DFT results

Compound & Space group & System & Functional & Remark & Result & measured \\
\hline
SnSeTe & - & two-dimensional (2D) nanosheet & r2SCAN meta-GGA & doubtful & ionization potential (IP) 5.29 eV & - \\
Hf5Al2C3 & R-3m & on the lattice of Ti5Al2C3 & DFT (PBEsol) & - & mean nearest-neighbour distance 2.268 Å; mean first-shell distance ⟨R⟩ for the Hf site 2.162 Å & - \\
α-Si$_{3}$N$_{4}$ & - & -1% equibiaxial strain in (11$\bar{2}$0) & GFN1-xTB (tight binding) & - & calculated E$_{g}$^dir 4.768 eV & unstrained Si3N4 (P31c): optical gap 5.6 eV (powder, diffuse reflectance edge) \\
GeHf2N4 & I-42d & - & r2SCAN+rVV10 & - & calculated band gap 2.12 eV & - \\
FePtNi & P3m1, no. 156 & +0.8% equibiaxial strain in (11$\bar{2}$0) & MACE-MPA-0 (machine-learned potential) & - & V/N 13.4 A^3/atom & - \\
Cr$_{3}$NiBi$_{4}$ & P$\bar{3}$m1, no. 164 & keeping the Cr$_{3}$NiSb$_{4}$ lattice & r2SCAN meta-GGA & - & magnetic moment 1.32 Bohr magnetons per atom & - \\
Sr$_{2}$Ag$_{2}$SiGe & Pmm2, no. 25 & - & PET-OMat-S (machine-learned potential) & doubtful: it relaxed to a cell whose proportions differ from the given one's by over 8% & lowest optical-branch frequency at the BZ center (negative for an imaginary mode) 73.62 cm^-1 & - \\
Tl$_{2}$MgZnH$_{6}$ & Fm$\bar{3}$m, no. 225 & +2.4% equibiaxial strain in (110) & WC & - & CBM effective mass 0.26 m₀ & - \\
Pb$_{2}$ZnI$_{6}$ & P3m1, no. 156 & - & rev-vdW-DF2 & - & hole effective mass (harmonic mean over directions) 0.706 m₀ & - \\
SnGeS$_{2}$Se$_{2}$ & - & two-dimensional (2D) nanosheet & r2SCAN meta-GGA & doubtful & ionization potential (IP) 6.47 eV & - \\
InGaPSb & R3m, no. 160 & - & TPSS & doubtful: the gap is so narrow that the bands may be crossed or inverted & calculated E$_{g}$^dir 0.125 eV & - \\
wurtzite ZnTe & P6$_{3}$mc, no. 186 & - & DFT-LDA & - & B$_{0}$ 56 GPa & ZnTe (F-43m): bulk modulus 51 GPa \\
CdZn$_{2}$O$_{3}$ & P3m1, no. 156 & - & DFT (PBE) & - & E$_{form}$ -1.25 eV atom⁻¹ & - \\
La2Ru3Fe3Si4 & P2/m & -1.5% uniaxial strain along [010], other dimensions held & DFT (PBE) & doubtful & energy relative to the unstrained structure 2.673 meV per atom & - \\
AlBi2Pd3Cl2 & #119 & at p = 0.5 GPa & PBE+D3(BJ) & - & average DOS within approximately ±0.2 eV of the Fermi level 0.316 states/eV per atom & - \\
Al$_{4}$P$_{2}$AsSb & Pmm2, no. 25 & -2% equibiaxial strain in (010) & DFT (PBEsol) & without LO-TO splitting & maximum zone-center phonon frequency (no LO-TO splitting) 421 cm^-1 & - \\